Calculated properties

IrPtSi2 (space group Pmc21) / PET-OMAD-S (machine-learned potential) / formation energy per atom -0.77 eV atom⁻¹
SnGe3Se4 (space group Pm-3m) / optB88-vdW / volume per atom 25.1 Å³ per atom
Hf5Zr2N7 (space group Immm) / LAK / electronic density of states near the Fermi level (within about 0.4 eV) 0.290 states/eV per atom
monoclinic Pt2AuAg (space group C2/m), (010) surface, t_film = 8.4 Å / DFT-PBEsol / specific surface energy 1.83 J/m²
monoclinic SnMgO2 (space group P21/m), (010) surface, t_film = 5.3 Å / HSE06@PBE / calculated energy band gap 2.36 eV
ZnTe (space group F-43m), (110) surface, 19.3 Å film / DFT-PBEsol / average distance from each atom to its closest neighbor 2.604 Å / geometric slab thickness excluding atomic radii 17.55 Å / minimum interatomic distance 2.571 Å
orthorhombic Sr2CuO3 (space group Immm) / DFT (r2SCAN) / electronic density of states near the Fermi level (within about 0.4 eV) 0.118 states/eV per atom
CdCl2-type NiI2 (space group R-3m) / r²SCAN+rVV10 / maximum local spin moment 1.374 μ_B; vs observed: ordered moment = 1.6 μB (for Ni, at 4.2 K)
monoclinic InGa3Se4 (space group Cm), 2D sheet, 1L nanosheet / r²SCAN+D3(BJ) / average distance from each atom to its closest neighbor 2.475 Å / separation of the outermost nuclei along the surface normal 5.044 Å / length of lattice vector a 3.812 Å / b 6.617 Å
NaTl, slab model of the (001) surface, ≈8 Å thick, Na → Rb substitution at the outermost Na sites / revPBE+D3(BJ) / calculated energy band gap 0.00 eV
CdZnS2 (space group P3m1), N substituting for S (next to 3 Cd and 1 Zn), 25% N / PBE+D3(BJ) (remark: doubtful: the moment doesn't fit the electron count, so bands are partly filled on this k-mesh) / total spin moment per cell 0.708 μ_B / maximum local spin moment 0.684 μ_B
CsCl-type SiRu (space group Pm-3m) / DFT-PBE / electronic density of states near the Fermi level (within about 0.4 eV) 0.155 states/eV per atom
t-ZrO2, (100) surface, t_film = 5.4 Å / DFT-PBE / electron affinity (EA) 2.09 eV; vs observed: ZrO2 (phase not stated): electron affinity = 2.5 eV
stibioclaudetite (SbAsO3) / PBE+D3(BJ) / mixing energy relative to As2O3 and Sb2O3 in the P21/c structure -25.93 meV/atom
SiC (space group P63/mmc), (10-10) surface, 4.9 Å film / MACE-MPA-0 (machine-learned potential) / specific surface energy 1.57 J/m²; vs observed: SiC (phase not stated): mean surface energy = 2.8 J/m² (ceramic)
TiGeSi (space group F222) / PET-OMAD-S (machine-learned potential) / formation energy per atom -0.58 eV atom⁻¹